Q: What does WC give for HgMgF4 in Cmmm?
A: The calculated smallest direct gap is 2.275 eV.

Task: estimate the vdW-DF-cx result for tungsten disulphide in P63/mmc (-1% (0001) biaxial strain).
Answer: calculated smallest direct gap 2.009 eV
In experiments on WS2 (P63/mmc), the smallest direct gap is 1.97 eV (roughly, as the A exciton's energy, at an unstated temperature, by spectroscopic ellipsometry, on exfoliated multilayer flakes).

Q: What does DFT-PBEsol give for Al2PSb in R3m (using the Ga2PSb cell parameters)?
A: The calculated smallest direct gap is 0.403 eV.

Q: What does DFT-r2SCAN give for AlB2N3 in Cm?
A: The calculated smallest direct gap is 3.888 eV.

Task: estimate the GW (G0W0 from PBE) result for GaInPAs in P3m1 (uniaxial strain ∥ [0001]: -2%).
Answer: calculated smallest direct gap 0.591 eV

Task: estimate the HSE06@PBE result for GeSi2O6 in C2 (-1.6% (001) biaxial strain).
Answer: calculated smallest direct gap 6.894 eV

Q: What does PBE0 give for rock-salt PbTe in Fm-3m (-1% biaxial strain in the (001) plane)?
A: The calculated smallest direct gap is 1.665 eV.
As measured, unstrained PbTe (rocksalt, Fm-3m) has a smallest direct gap of 0.32 eV (300 K, direct).

Task: estimate the PBE0@PBE result for Nb2LiCsS6 in R32 (remark: doubtful: the gap is so narrow that the bands may be crossed or inverted).
Answer: calculated smallest direct gap 0.030 eV